DFT results

Within SevenNet-0 (machine-learned potential), GaHf4Ni (P4/mcc) is found to have a ΔH_f of -0.39 eV/atom.
Within rev-vdW-DF2, LiH2I (P21/m) (+1.5% biaxial strain in the (001) plane) is found to have a length of lattice vector a of 4.185 Å, a unit cell dimension b of 4.200 Å, a lattice constant c of 9.233 Å, a mass density of 2.780 g cm⁻³, an average nearest-neighbour interatomic distance of 1.753 Å and a shortest center-to-vertex distance in the H coordination polyhedron of 0.766 Å.
Within hybrid DFT (HSE06), chalcopyrite CuGaSe2 (I-42d) (+1.6% biaxial strain in the (110) plane) is found to have a strong-absorption onset (α = 10 μm⁻¹) of 2.647 eV, a reflectance R at λ = 589 nm of 24.27 %, a n at 589 nm of 2.931, a k at 589 nm of 0.164, a n at 193 nm of 2.381 and a k at 193 nm of 1.679. Experimentally, unstrained CuGaSe2 (chalcopyrite, I-42d) has a refractive index of 2.72.
Within DFT-PBEsol, F5LuNi (C2/c) is found to have a V/N of 13.7 Å3/atom.
CdMg4S2Se3 (Imm2) was studied in PET-OMAD-S (machine-learned potential), where its ΔH_f equals -1.15 eV/atom.
Within DFT (r2SCAN), WP (P63/mmc) is found to have a mass density of 10.11 g cm⁻³, an average nearest-neighbour interatomic distance of 2.348 Å, a length of lattice vector a of 4.068 Å, a lattice constant c of 4.925 Å and a smallest separation between any tungsten atom and another atom of 2.348 Å. Measurements on WP (MnP-type, Pnma) find a density of 12.3 g/cm³.
CoPd2 (Immm) (+2.25% biaxial strain in the (001) plane) was studied in DFT-PBEsol, where its magnetic moment per atom equals 0.88 μB per atom.
As2O2Se (I4/mmm) was studied in WC, where its D(E) averaged from about 0.2 eV below to about 0.2 eV above E_F equals 0.064 states/eV per atom.
Within DFT (r2SCAN), GaGdO3 (Cmcm) (remark: doubtful: it includes the strain energy of another functional's geometry) is found to have a ΔH_f of -2.89 eV/atom.
Al3CoTa4 (Cm) was studied in DFT (r2SCAN), where its mass density equals 11.03 g cm⁻³, its average nearest-neighbour interatomic distance equals 2.730 Å, its length of lattice vector a equals 9.692 Å, its unit cell dimension b equals 3.591 Å, its lattice constant c equals 8.462 Å and its β angle of the conventional unit cell equals 118.0 degrees.
Within hybrid DFT (HSE06), As2SeTe2 (R-3m) (on the lattice of Sc2SeTe2) is found to have a calculated smallest direct gap of 0.902 eV.
Within PBEsol+DMFT, Ba2O6RuSr (I4/m) is found to have a maximum dynamically screened moment of a d shell in the paramagnetic state of 1.491 μB, a max. instantaneous d moment of 2.125 μB and a quasiparticle mass renormalisation of 2.312.
Within r2SCAN+D3(BJ)-ATM, ordered Zr0.5Ti1.5B (P-1) is found to have a V/N of 13.8 Å3/atom.
Within DFT (r2SCAN), Ti3Pt3Ge2Si (Imm2) (-1.6% biaxial strain in the (001) plane) is found to have an average electron effective mass of 0.51 mₑ.
MgPb2S4Sn (R-3m) was studied in DFT-PBEsol (remark: without LO-TO splitting), where its maximum zone-center phonon frequency (no LO-TO splitting) equals 275 cm^-1.
Within DFT-PBEsol, A-type Eu2O3 is found to have a V/N of 14.0 Å3/atom. Measurements on Eu2O3 (Ia-3) find a volume of 16.05 Å³/atom (diffraction).